Crystal  Symmetry  Case  Functional  Remark  Result  measured
NbOTe  Cmmm  -  DFT-PBE  -  density of states within about 0.2 eV of the Fermi energy 0.708 states/eV per atom  -
Mn3PtF8  P-42m  -  DFT-r2SCAN  -  net magnetization 0.25 Bohr magnetons per atom  -
Mo4SeTe7  P3m1  -  DFT-PBEsol  doubtful  effective mass of electrons 0.81 m₀  -
PdZn3  P-6m2  -  CHGNet 0.3.0 (machine-learned potential)  doubtful: it relaxed to a cell whose proportions differ from the given one's by over 8%  VRH shear modulus G 9.67 GPa; Young's modulus (Voigt–Reuss–Hill average) 27.90 GPa; second-order elastic constant C11 94.16 GPa; second-order elastic constant C12 68.27 GPa; second-order elastic constant C13 70.14 GPa; second-order elastic constant C33 122.8 GPa  -
trigonal tellurium  P3_121  strained +3% in shear between [1-100] and [0001]  PBE+D3(BJ)  doubtful  mean nearest-neighbour distance 2.906 angstrom; minimum first-shell distance around Te 2.905 angstrom; maximum first-shell Te–neighbour separation r_max 2.907 angstrom  -
potassium hexafluororhodate(IV)  P-3m1  -  DFT-PBEsol  -  min. optical phonon freq. at Γ (imag. as negative) 55.87 cm⁻¹  -
MgZr2O5  Cmcm  -0.75% biaxial strain in the (001) plane  HSE06@PBE  -  calculated band gap 6.47 eV  -
CdZnSe2  R3m  -  r2SCAN+rVV10  -  volume 25.3 A^3/atom  -
HfZrS2Se2  P1  ordered P1 structure with 50% unlike-atom pairs  DFT-PBE  doubtful: it includes the strain energy of another functional's geometry  energy measured from that of the C2 ordering with an unlike-pair fraction of 67% 0.201 meV per atom  -
La2CoZrO6  P4/mmm  -  DFT-PBEsol  -  formation energy -2.85 eV/atom  -
InAlPAs  Pmm2  -  GW (G0W0@PBE)  -  calculated smallest direct gap 1.751 eV  -
Sc2IrCoO6  P4mm  -  rev-vdW-DF2  -  volume 11.6 A^3/atom  -
rock-salt hafnium nitride  -  +2.4% isotropic strain within the (001) plane  DFT-PBEsol  -  volume 11.8 A^3/atom  unstrained HfN (Fm-3m): volume = 11.53 Å³/atom (diffraction)
SnHfSiO6  P2  +2% uniaxial strain along [010]  PET-OMAD-S (machine-learned potential)  -  total energy per atom referenced to zero strain 0.943 meV per atom; σ_uniaxial (tensile > 0) 0.779 GPa  -
In2SbI  P6_3mc  -  PBE+D3(BJ)  doubtful  one-third of the trace of the high-frequency dielectric tensor 11.83; direction-averaged n(0) 3.439  -
MgGa2GeN4  Pmm2  -  DFT-PBE  -  calculated smallest direct gap 1.085 eV  -
WMo  Cmmm  -  DFT-r2SCAN  -  density of states at the Fermi level 0.463 states/eV per atom; Fermi velocity averaged over the Fermi surface 8.534 10⁵ m/s  -
TiCo  Pm-3m  +1.5% isotropic strain within the (001) plane  PET-OMat-S (machine-learned potential)  -  min. optical phonon freq. at Γ (imag. as negative) 210.0 cm⁻¹  -
TiSe2  -  sheet, +1% biaxial strain in its plane  DFT-PBEsol  -  work function 5.39 eV  -
NiTi2S2Se2  Cm  -1% uniaxial strain along [100]  GFN1-xTB (tight binding)  doubtful: it relaxed to a cell whose proportions differ from the given one's by over 8%  density of states within about 0.2 eV of the Fermi energy 1.755 states/eV per atom; total energy per atom referenced to zero strain 0.155 meV per atom; σ_uniaxial (tensile > 0) -0.569 GPa  -
Sc2InGaO6  P-6m2  -  rSCAN  -  formation energy -2.85 eV/atom  -
HfZr2NbO8  Pmm2  +3% [100] uniaxial strain  DFT-PBEsol  doubtful  density of states within about 0.4 eV of the Fermi energy 0.257 states/eV per atom  -
BaZn4Si3  P4/mmm  -  DFT-PBE  -  formation energy -0.17 eV/atom  -
calcite-type indium borate  R-3c  -1.5% biaxial (0001) strain at constant perpendicular cell length  DFT-PBEsol  -  total energy per atom referenced to zero strain 7.618 meV per atom; average in-plane stress (tensile positive) -7.420 GPa  -